Calculated properties

orthorhombic Ti4TaV3Mn2 in No. 38 | PBEsol | density of states within about 0.4 eV of the Fermi level 1.500 states/eV per atom | highest zone-centre vibration of the computed cell 303.2 cm⁻¹
monoclinic CrAu4 in No. 12, (001) biaxial strain, ε = +1.5% | HSE06 | density of states within about 0.4 eV of the Fermi level 0.262 states/eV per atom | largest spin moment on one atom 4.114 μB | energy relative to the unstrained cell 3.437 meV/atom | mean in-plane stress, positive in tension 2.166 GPa [observed: unstrained CrAu4 (Au4X structure, I4/m): ordered moment = 3.2 μB (for Cr, literature magnetic measurement)]
orthorhombic Rh3Ga in No. 69 | r2SCAN | density of states within about 0.4 eV of the Fermi level 0.819 states/eV per atom | highest zone-centre vibration of the computed cell 250.6 cm⁻¹
Pd2Au8InSn in P-1 | LDA (VWN) | density of states within about 0.4 eV of the Fermi level 0.323 states/eV per atom
hexagonal close-packed Re | LAK | density of states within about 0.4 eV of the Fermi level 0.772 states/eV per atom
monoclinic In2Al5N4As3 in No. 8, same cell size and shape as In2Ga5N4As3 | optB86b-vdW | density of states within about 0.4 eV of the Fermi level 0.094 states/eV per atom
Mo2WH3 in Cmcm | HSE06 | density of states within about 0.4 eV of the Fermi level 0.330 states/eV per atom | shear modulus (Hill average) 164.3 GPa | Young's modulus (Hill average) 417.6 GPa | highest zone-centre vibration of the computed cell 1108 cm⁻¹ | energy of mixing from WH and MoH in the P63/mmc structure -1.980 meV/atom | Poisson's ratio (Hill average) 0.271
rhombohedral In2B5P3As4 in No. 160 | HSE06 | density of states within about 0.4 eV of the Fermi level 0.089 states/eV per atom